First-principles data

compound & space group & system & functional & result & lab value \\
\hline
hexagonal Rh3Ga & P63/mmc & - & PET-MAD-S 1.6 (machine-learned potential) & G_VRH 50.87 GPa; E_Hill 141.8 GPa; elastic stiffness coefficient c11 320.5 GPa; elastic stiffness coefficient c12 179.7 GPa; elastic stiffness coefficient c13 156.3 GPa; elastic stiffness coefficient c33 378.8 GPa & - \\
cubic ScCu4Cd & F-43m & - & HSE06 & polycrystalline Poisson's ratio ν (Hill average) 0.292; polycrystalline P-wave velocity 4.764 km s⁻¹; vt (polycrystal) 2.582 km s⁻¹; θD from the mean sound velocity 350.0 K & - \\
tetragonal AgBS2 & I-42d & - & SevenNet-l3i5 (machine-learned potential) & softest optical mode frequency at q = 0 (negative if unstable) 41.34 1/cm & - \\
trigonal CdZn2Te3 & P3m1 & at 1.5 GPa & r²SCAN+rVV10 & calculated direct band gap 1.471 eV & - \\
CaPdLiZn & R3m & - & HSE06 & calculated band-gap energy 0.0 eV & - \\
wurtzite CdSe & P63mc & +1.5% uniaxial strain along [11-20] & r²SCAN & mean atomic volume 29 Å³ per atom & unstrained CdSe (P63mc): volume = 28.05 Å³/atom (diffraction) \\
orthorhombic TaMoAu & Cmmm & - & PBEsol+DMFT & largest screened d-shell local moment in the paramagnetic phase 0.120 μB; largest instantaneous d-shell moment m_inst 1.724 μB; m*/m_band 1.071 & - \\
Heusler ScPd2Sn & Fm-3m & +3% uniaxial strain along [001] & rev-vdW-DF2 & mean atomic volume 18 Å³ per atom & unstrained ScPd2Sn (Fm-3m): volume = 17.19 Å³/atom (diffraction) \\
LaZnInGa2 & Imm2 & - & r²SCAN+SOC & mean atomic volume 21 Å³ per atom & - \\
rhombohedral MgSnTe2 & R-3m & at 2 GPa & r²SCAN & relative volume change -3.871 % & - \\
AgZn2AlSe4 & I-42m & - & r²SCAN+D3(BJ) & directionally averaged hole effective mass (harmonic mean) 0.401 m₀ & - \\
rhombohedral Au2SnBr6 & R-3 & at 4 GPa & DD-RSH-CAM & calculated direct band gap 2.053 eV & - \\